HSE06 gives B3N2P in Imm2 ((100) plane strained biaxially by -1.5%) a calculated lowest direct band-gap energy E_dir of 1.753 eV.
vdW-DF2 gives TiZr2 in I4/mmm an electronic density of states near the Fermi level (within about 0.2 eV) of 1.619 states/eV per atom and a Fermi-surface average of v_F of 2.555 10⁵ m/s.
r2SCAN predicts that α-CdP2 has an a-axis length of 9.935 Å, a length of lattice vector b of 5.432 Å, a cell parameter along the c axis of 5.200 Å, a ρ of 4.127 g/cm3, an avg. NN distance r_NN of 2.299 Å and an average distance from Cd to its 4 nearest neighbors of 2.589 Å. When it is measured, a = 9.9, b = 5.408, c = 5.171 Å (diffraction, on the paper's own axes) and the density is 4.19 g/cm³ (α, single crystal, directly measured density).
PBEsol gives Sr3PtO4 in I4/mmm an elastic constant C33 of 141.7 GPa, an elastic constant C44 of 8.28 GPa and a Voigt-Reuss-Hill Poisson ratio ν_VRH of 0.332.
LDA gives Y2C3N6 in C2/m an average volume per atom of 12.0 Å^3/atom.
r2SCAN predicts that SrAgSi3 in I4mm (+2.4% biaxial strain in the (110) plane, other dimensions held) has an electronic density of states near the Fermi level (within about 0.2 eV) of 0.225 states/eV per atom, an energy difference ΔE with respect to the unstrained lattice of 11.45 meV atom⁻¹ and a direction-averaged in-plane stress σ_ip (positive for tension) of 3.674 GPa.
PBEsol predicts that Nb4Mo in I4/m ((001) plane strained biaxially by +1%) has an electronic density of states near the Fermi level (within about 0.2 eV) of 1.084 states/eV per atom, an energy difference ΔE with respect to the unstrained lattice of 2.536 meV atom⁻¹ and a direction-averaged in-plane stress σ_ip (positive for tension) of 2.698 GPa.
PBEsol predicts that BaSr2S3 in P-3m1 has a calculated lowest direct band-gap energy E_dir of 2.464 eV.
r2SCAN+rVV10 predicts that WAgNi4 in F-43m has an average volume per atom of 12.0 Å^3/atom.
PBEsol predicts that TlInTi2O7 in C2 has a longitudinal sound speed in the polycrystalline material of 5.515 km s⁻¹, a shear sound speed (polycrystalline) of 2.536 km s⁻¹ and a Debye temperature (elastic) of 352.3 K.
MACE-MPA-0 (machine-learned potential) predicts that Ti3C in Cmmm has a formation energy per atom of -0.44 eV atom⁻¹.
optB86b-vdW gives AuAg2In in I4/mmm an electronic density of states near the Fermi level (within about 0.2 eV) of 0.308 states/eV per atom and a Fermi-surface average of v_F of 11.38 10⁵ m/s.
PET-OMat-S (machine-learned potential) predicts that GaAl3N4 in P-4m2 ((100) plane strained biaxially by -1%) has an energy difference ΔE with respect to the unstrained lattice of 2.867 meV atom⁻¹ and a direction-averaged in-plane stress σ_ip (positive for tension) of -4.273 GPa.
optPBE-vdW gives WNi3 in I4/mmm an electronic density of states near the Fermi level (within about 0.2 eV) of 0.731 states/eV per atom and a Fermi-surface average of v_F of 3.005 10⁵ m/s.
BLYP gives NbMo5 in P4/mmm an average volume per atom of 16.8 Å^3/atom.
r2SCAN gives MgZr3N in Pmmm (-2.4% uniaxial strain along [100]) an average volume per atom of 18.8 Å^3/atom.